[GGA-PBEsol] SSc2Se2 [No. 71]: cell volume per atom = 22 Å3/atom
[PET-OMat-S (machine-learned potential)] Co2Ni8PdPt [No. 12]: cell volume per atom = 12 Å3/atom
[PBEsol+D3(BJ)] Ba2GeZn [No. 38]: cell volume per atom = 31 Å3/atom
[r²SCAN] GaIr2Mg [No. 123], biaxially strained by +0.75% in the (100) plane: cell volume per atom = 14 Å3/atom
[HSE] Mg2RuIn2Ga [C2/m]: cell volume per atom = 20 Å3/atom
[SevenNet-l3i5 (machine-learned potential)] Hf2Nb5 [No. 166] (remark: doubtful: it relaxed to a cell whose proportions differ from the given one's by over 8%): cell volume per atom = 19 Å3/atom
[SevenNet-0 (machine-learned potential)] MgO4S [No. 82]: cell volume per atom = 18 Å3/atom; vs experiment: MgO4S (Pnma): volume 11.30 Å³/atom (4 K, diffraction)
[MACE-MPA-0 (machine-learned potential)] Br6CdCsIn [No. 149]: cell volume per atom = 42 Å3/atom
[HSEsol] Au2Cu3 [No. 139], at a pressure of 3 GPa: cell volume per atom = 13 Å3/atom
[HSE] BaP3 [No. 14]: cell volume per atom = 25 Å3/atom
[Stillinger-Weber (force field)] ordered Cd0.5Zn0.5S [No. 115], +1.6% [001] uniaxial strain: cell volume per atom = 22 Å3/atom
[HSE12s] BiCsNa2 [No. 59], -1% [010] uniaxial strain: cell volume per atom = 41 Å3/atom